Simulation summary

Measurements on LiNbO3 (R3c) find a thermal conductivity of 0.042 W/(cm K), or 4.2 W/(m K) (300 K), a thermal conductivity of 4.5 W/(m K) (single crystal, in the basal plane, 300 K) and a thermal conductivity of 4.4 W/(m K) (single crystal, along c, 300 K). PET-OMat-S (machine-learned potential) predicts that ferroelectric LiNbO3 (space group R3c) has an average lattice thermal conductivity at 300 K of 3.405 W/(m K), a κ_lat ⊥ c at 300 K of 2.946 W/(m K), a lattice contribution to the c-axis thermal conductivity at 300 K of 4.324 W/(m K) and an average κL at 300 K (isotopically pure) of 3.410 W/(m K). Experiment gives ZnTe (F-43m) a thermal conductivity of 18 W/(m K) (300 K). PET-OMAD-S (machine-learned potential) predicts that ZnTe (zinc telluride) (space group P3m1) has an average lattice thermal conductivity at 300 K of 14.63 W/(m K), a κ_lat ⊥ c at 300 K of 15.46 W/(m K), a lattice contribution to the c-axis thermal conductivity at 300 K of 12.97 W/(m K) and an average κL at 300 K (isotopically pure) of 15.18 W/(m K). Experiment gives AgInTe2 (I-42d) a thermal conductivity of 2.05 W/(m K) (polycrystal, 295 K, laser flash). Experiment gives AgInTe2 (chalcopyrite, I-42d) a thermal conductivity of 0.015 W/(cm K), or 1.5 W/(m K) and a thermal conductivity of 1.55 W/(m K). PET-MAD-S 1.6 (machine-learned potential) gives AgInTe₂ (silver indium ditelluride) (space group P-4m2) an average lattice thermal conductivity at 300 K of 1.979 W/(m K), a κ_lat ⊥ c at 300 K of 2.064 W/(m K), a lattice contribution to the c-axis thermal conductivity at 300 K of 1.810 W/(m K) and an average κL at 300 K (isotopically pure) of 1.986 W/(m K). PET-OMAD-S (machine-learned potential) gives SrMg₂N₂ (space group P-3m1) an average lattice thermal conductivity at 300 K of 10.77 W/(m K), a κ_lat ⊥ c at 300 K of 12.14 W/(m K), a lattice contribution to the c-axis thermal conductivity at 300 K of 8.035 W/(m K) and an average κL at 300 K (isotopically pure) of 10.96 W/(m K). DFT-r2SCAN gives T2-MgAl₂C₂ an average lattice thermal conductivity at 300 K of 20.54 W/(m K), a κ_lat ⊥ c at 300 K of 23.17 W/(m K), a lattice contribution to the c-axis thermal conductivity at 300 K of 15.28 W/(m K) and an average κL at 300 K (isotopically pure) of 21.14 W/(m K). As measured, MgCO3 (R-3c) has a thermal conductivity of 7.95 W/(m K) (polycrystal, 99% dense, 308 K, measured on a machined disk). As measured, unstrained MgCO3 (magnesite, R-3c) has a thermal conductivity of 5.83 W/(m K) and a thermal conductivity of 5.83 W/(m K) (polycrystal, 298 K). PET-MAD-S 1.6 (machine-learned potential) predicts that MgCO₃ (magnesium carbonate) (space group P321) (+2% uniaxial deformation along [0001]) has an average lattice thermal conductivity at 300 K of 8.070 W/(m K), a κ_lat ⊥ c at 300 K of 8.600 W/(m K), a lattice contribution to the c-axis thermal conductivity at 300 K of 7.010 W/(m K) and an average κL at 300 K (isotopically pure) of 8.149 W/(m K). PET-OMat-S (machine-learned potential) gives 2H-YCuO₂ (under biaxial strain of +1.6% in the (10-10) plane) an average lattice thermal conductivity at 300 K of 16.45 W/(m K), a κ_lat ⊥ c at 300 K of 13.08 W/(m K), a lattice contribution to the c-axis thermal conductivity at 300 K of 23.18 W/(m K) and an average κL at 300 K (isotopically pure) of 16.57 W/(m K). PET-OMAD-S (machine-learned potential) predicts that InAl₃N₄ (space group P3m1) has an average lattice thermal conductivity at 300 K of 86.40 W/(m K), a κ_lat ⊥ c at 300 K of 113.8 W/(m K), a lattice contribution to the c-axis thermal conductivity at 300 K of 31.60 W/(m K) and an average κL at 300 K (isotopically pure) of 86.82 W/(m K). DFT-r2SCAN gives LiLuSeTe (space group P3m1) an average lattice thermal conductivity at 300 K of 5.952 W/(m K), a κ_lat ⊥ c at 300 K of 7.562 W/(m K), a lattice contribution to the c-axis thermal conductivity at 300 K of 2.732 W/(m K) and an average κL at 300 K (isotopically pure) of 6.019 W/(m K). DFT-r2SCAN predicts that AlSc₃GaN₅ (space group R3m) (remark: doubtful) has an average lattice thermal conductivity at 300 K of 6.516 W/(m K), a lattice contribution to the c-axis thermal conductivity at 300 K of 3.833 W/(m K) and an average κL at 300 K (isotopically pure) of 6.526 W/(m K). PET-OMAD-S (machine-learned potential) predicts that CaY2O4 (space group Cmcm) has an average lattice thermal conductivity at 300 K of 4.178 W/(m K) and an average κL at 300 K (isotopically pure) of 4.184 W/(m K). PET-OMAD-S (machine-learned potential) gives Cd₃Hg₂Te₅ (space group I-4m2) an average lattice thermal conductivity at 300 K of 1.241 W/(m K), a κ_lat ⊥ c at 300 K of 1.332 W/(m K) and an average κL at 300 K (isotopically pure) of 1.244 W/(m K). PET-OMat-S (machine-learned potential) gives InAl₂N₃ (space group P-3m1) an average lattice thermal conductivity at 300 K of 10.09 W/(m K), a κ_lat ⊥ c at 300 K of 10.85 W/(m K), a lattice contribution to the c-axis thermal conductivity at 300 K of 8.566 W/(m K) and an average κL at 300 K (isotopically pure) of 10.10 W/(m K). In the lab, GaN (wurtzite, P63mc) shows a thermal conductivity of 2.3 W/(cm K). DFT-PBEsol gives zinc-blende GaN (space group F-43m) an average lattice thermal conductivity at 300 K of 201.3 W/(m K) and an average κL at 300 K (isotopically pure) of 278.8 W/(m K). Experiment gives unstrained BaY2O4 (orthorhombic, Pnma) a thermal conductivity of 3.1 W/(m K) (298 K). PET-OMAD-S (machine-learned potential) gives BaY₂O₄ (barium yttrium oxide) (space group Fd-3m) (under biaxial strain of +0.75% in the (110) plane) an average lattice thermal conductivity at 300 K of 6.052 W/(m K) and an average κL at 300 K (isotopically pure) of 6.063 W/(m K). PET-OMAD-S (machine-learned potential) predicts that Ga7AlP8 (space group R3m) has an average lattice thermal conductivity at 300 K of 49.41 W/(m K), a κ_lat ⊥ c at 300 K of 55.77 W/(m K), a lattice contribution to the c-axis thermal conductivity at 300 K of 36.70 W/(m K) and an average κL at 300 K (isotopically pure) of 52.06 W/(m K).